When rock-salt InTe (at 2 GPa) is calculated with DFT (PBEsol), the calculated band gap is 0.0 eV. Experiment gives InTe (I4/mcm) at ambient pressure a band gap of 0.22 eV (polycrystal, optical absorption).
When a two-dimensional crystal of HfSe2 is calculated with DFT (r2SCAN), the electron affinity is 4.9 eV.
When GaAlO3 (R32) is calculated with DFT (r2SCAN) (remark: doubtful: it includes the strain energy of another functional's geometry), the formation energy is -2.7 eV per atom.
When Ba3SnS4 (Pm-3m) is calculated with optB88-vdW, the formation energy is -1.9 eV per atom.
When AgTlZn2H6 (P4/mmm) (at 5 GPa) is calculated with DFT (PBEsol), the density of states within about 0.2 eV of the Fermi level is 0.099 states/eV per atom.
When Zr3NbN4 (Cmmm) is calculated with DFT (PBE), the density of states within about 0.2 eV of the Fermi level is 0.378 states/eV per atom.
We ran WC on MgHgTe2 (P3m1) and found that its bulk modulus is 38 GPa.
When Hf3NbO8 (P-4m2) (+1.6% biaxial strain in the (110) plane, other dimensions held) is calculated with DFT (PBE) (remark: doubtful: the average over energy may be far from the value at the Fermi level itself, and can even change the other way), the density of states within about 0.4 eV of the Fermi level is 0.260 states/eV per atom.
We ran PBE+D3(BJ) on ZrPtS4 (P2/m) and found that its formation energy is -1.0 eV per atom.
We ran PET-OMat-S (machine-learned potential) on MnFePtCo (P4mm) (-1.2% biaxial strain in the (100) plane) and found that its energy relative to the unstrained cell is 2.083 meV/atom and its mean in-plane stress, positive in tension is -2.025 GPa.
We ran HSE06@PBE on GaBN2 (P3m1) and found that its calculated smallest direct gap is 2.171 eV.
We ran DFT (PBE) on Ru2CoCu (Pmmm) (remark: doubtful) and found that its density of states within about 0.2 eV of the Fermi level is 1.367 states/eV per atom and its mean Fermi velocity is 2.989 10⁵ m/s.
When Ba2VGaO5 (Ima2) is calculated with PBE+U, the largest spin moment on one atom is 1.880 μB.
We ran DFT (r2SCAN) on Pb2AsNbO6 (Pmm2) (remark: doubtful: the gap is so narrow that the bands may be crossed or inverted) and found that its calculated smallest direct gap is 1.109 eV.
We ran DFT (PBEsol) on ordered Sc0.5Ga0.5YN2 (P-42m) and found that its lowest optical phonon at the zone centre (negative if imaginary) is 123.2 cm⁻¹.
When LuLiH2F2 (R3m) is calculated with SevenNet-l3i5+D3(BJ) (machine-learned potential), the formation energy is -2.0 eV per atom.